DFT results

According to DFT-HSE06, monoclinic BrCaSe in C2/m has a theoretical smallest direct band-gap energy Eg,dir of 2.07 eV and a theoretical fundamental gap including spin–orbit effects of 1.77 eV.
At the DFT-r2SCAN level, epsilon-hafnium(II) hydride shows an imaginary part of the dielectric constant due to interband transitions at 0.5 eV of 34, an imaginary part of the dielectric constant due to interband transitions at 0.75 eV of 33, an imaginary part of the dielectric constant due to interband transitions at 1 eV of 26, an imaginary part of the dielectric constant due to interband transitions at 1.25 eV of 25, an imaginary part of the dielectric constant due to interband transitions at 1.5 eV of 23 and an imaginary part of the dielectric constant due to interband transitions at 2 eV of 17.
According to r²SCAN+rVV10, monoclinic Cl₄CsCuHg in P2₁/m has a mean Bader effective charge QB of Cs of 0.87 e, a mean Bader effective charge QB of Cu of 0.73 e, a mean Bader effective charge QB of Hg of 0.79 e and a mean Bader effective charge QB of Cl of -0.60 e.
According to DFT-r2SCAN, rhombohedral Al₂Co₁₅La₂ in R3̄m has a cell volume per atom of 13.4 Å³ per atom.
According to DFT-r2SCAN, orthorhombic CoGa₂In in Cmcm has a small-sphere absorption in water over the 400–700 nm range of 7.5 μm²/μm³ and a small-sphere absorption in water over the 700–1350 nm range of 4.4 μm²/μm³.
At the DFT-r2SCAN level, hexagonal AlCTaTi in P6₃mc shows a per-atom electron population of the occupied Ti(3d) states of 2.8, an occupied Ti 3d band centre relative to EF of -2.50 eV, a per-atom electron population of the occupied Ta(5d) states of 3.9, an occupied Ta 5d band centre relative to EF of -3.19 eV, a per-atom electron population of the occupied Al(3p) states of 2.3 and an occupied Al 3p band centre relative to EF of -2.99 eV.
At the DFT-r2SCAN level, trigonal IrO₆PtZn in P3̄1c shows a mh (∥ ab) of 4.7 mₑ and a mh* along c of 3.8 mₑ.
At the DFT-r2SCAN level, rhombohedral ordered MnFe₂Ge₀.₅Si₀.₅ in R3̄m shows an elastic shear modulus of 78.8 GPa, an E of 200 GPa, a Poisson ratio of 0.27, a D_calc of 7.73 g/cm³, a bulk modulus of 144 GPa and an elastic anisotropy index Aᵁ of 3.5.
At the r²SCAN+rVV10 level, rhombohedral CrHf₃Se₈ in R3̄m shows an elastic shear modulus of 14.4 GPa, an E of 38.0 GPa, a Poisson ratio of 0.32, a D_calc of 6.86 g/cm³, a bulk modulus of 29.6 GPa and an elastic anisotropy index Aᵁ of 8.2.
According to DFT-r2SCAN, Cs3RbTl2F9 in P-3m1 has a visible light transmittance of a 10 nm film of 94 %, a width of the hyperbolic region of 0.73 eV and an average interband contribution to Im(ε) in the 800–2500 nm range of 0.45.
According to DFT-r2SCAN, TiFeZn in I4mm has a total magnetic moment per atom of 0.34 μ_B/atom.
At the DFT-r2SCAN level, rhombohedral Au₂La₃Ni₇ in R3̄m shows a N(EF) of 0.59 per eV per atom.
According to r²SCAN+rVV10 shifted to the HSE06 gap, triclinic Ag₃CaCl₆ in P1̄ has a RI at 589 nm (vibration direction 30° from a) of 1.20, a principal refractive index at 589 nm (axis inclined 13° to c) of 1.82 and a RI at 589 nm (vibration direction 63° from a) of 1.83.
According to DFT-r2SCAN, orthorhombic B₂Ti₂Zn in Cmmm has a small-sphere absorption in water over the 400–700 nm range of 13 μm²/μm³ and a small-sphere absorption in water over the 700–1350 nm range of 5.5 μm²/μm³.
According to DFT-r2SCAN, tetragonal Cu₂Gd₂O₂SSe in P4mm has a mean Bader effective charge QB of Gd of 2.07 e, a mean Bader effective charge QB of Cu of 0.39 e, a mean Bader effective charge QB of O of -1.35 e, a mean Bader effective charge QB of Se of -1.08 e and a mean Bader effective charge QB of S of -1.13 e.
According to DFT-r2SCAN, monoclinic In₂Pt₂Sr in C2/m has a plasma energy ħω_p of 4.42 eV, a root-mean-square Fermi velocity of 7.15 ×10⁵ m/s, an interconnect figure of merit ρλ of 19.1 ×10⁻¹⁶ Ω m², a lowest plasma frequency ωp of 2.88 eV, a ħω_p (max) of 5.20 eV and a resistivity scaling figure of merit ρλ for the best axis of 14.1 ×10⁻¹⁶ Ω m².
According to DFT-r2SCAN, orthorhombic FSSr in Cmce has a c-axis electron effective mass of 0.48 mₑ and an effective electron mass in the b direction of 0.48 mₑ.
According to DFT-r2SCAN, tetragonal FeNbRuSc in P4mm has a logarithmic volume derivative of the magnetic moment of 3.25 and a bulk modulus of 161 GPa.
According to DFT-r2SCAN, Ca3Ni3Ge in Cmcm has a small-sphere absorption in water over the 400–700 nm range of 24 μm²/μm³ and a small-sphere absorption in water over the 700–1350 nm range of 6.2 μm²/μm³.
At the r²SCAN+U level, tetragonal K₃MnO₄ (potassium manganate(V)) in I4̄2m shows a rate of change of the band gap with pressure of -6.8 meV/GPa, a theoretical volumetric deformation potential of the energy gap of 0.25 eV, a theoretical change in the smallest direct energy gap per unit volumetric strain of 0.44 eV, a logarithmic volume derivative of the magnetic moment of 0.10 and a bulk modulus of 36.6 GPa.
According to DFT-r2SCAN, orthorhombic Pd₃Rb₂S₆Ta in Fmmm has a cell volume per atom of 24.2 Å³ per atom.
At the DFT-r2SCAN level, Y2Cr4Ge3C3 in C2/c shows a Vzz(Y) of -1.89 ×10²¹ V/m² and an EFG asymmetry (Y) of 0.09.
According to DFT-r2SCAN, monoclinic Al₂Au₈Cr in C2/m has a ρ × λ (worst axis) of 15.9 ×10⁻¹⁶ Ω m² and a transport spin polarization of 7 %.
At the r²SCAN+rVV10 level, monoclinic F₆H₆O₂Zr in C2/c shows a Bader volume averaged over Zr sites of 9.2 Å³, a Bader volume averaged over O sites of 17.0 Å³, a Bader volume averaged over H sites of 1.2 Å³ and a Bader volume averaged over F sites of 14.1 Å³.
According to DFT-r2SCAN, orthorhombic CaLaSi₃Zn in Fmmm has a shortest Zn–Si distance of 2.35 Å, a shortest La–Si distance of 3.20 Å and a shortest Ca–Zn distance of 3.22 Å.
According to DFT-r2SCAN, Nb5Ga3 in I4/mcm has a formation energy from the elements of -0.41 eV per atom. Experiment gives it a formation enthalpy of -212 kJ/mol (give or take 0.018, by direct synthesis calorimetry).
According to DFT-r2SCAN, Mg3HfFe8 in R3m has a PDOS(EF) of hafnium 5d orbitals per eV per atom of Hf of 0.68 and a PDOS(EF) of iron 3d orbitals per eV per atom of Fe of 0.75.
At the DFT-r2SCAN level, tetragonal Ca₅GeSi₂ in I4/mcm shows a small-sphere absorption in water over the 400–700 nm range of 13 μm²/μm³ and a small-sphere absorption in water over the 700–1350 nm range of 2.9 μm²/μm³.
According to DFT-r2SCAN, tetragonal Ca₂Ir₄MnSi₃ in P4̄m2 has a cell volume per atom of 16.9 Å³ per atom.
According to r²SCAN+rVV10, triclinic C₁₀H₁₆O₅ in P1 has a ΔE(VB1–VB2) of 0.12 eV.
At the r²SCAN+U+rVV10 level, triclinic BiBr₆CuRb in P1 shows a Cu-site μ_spin magnitude (incl. SOC) of 0.49 μB.
According to DFT-r2SCAN, orthorhombic Am₄O₄S₃ in Amm2 has a formation energy from the elements of -2.64 eV per atom.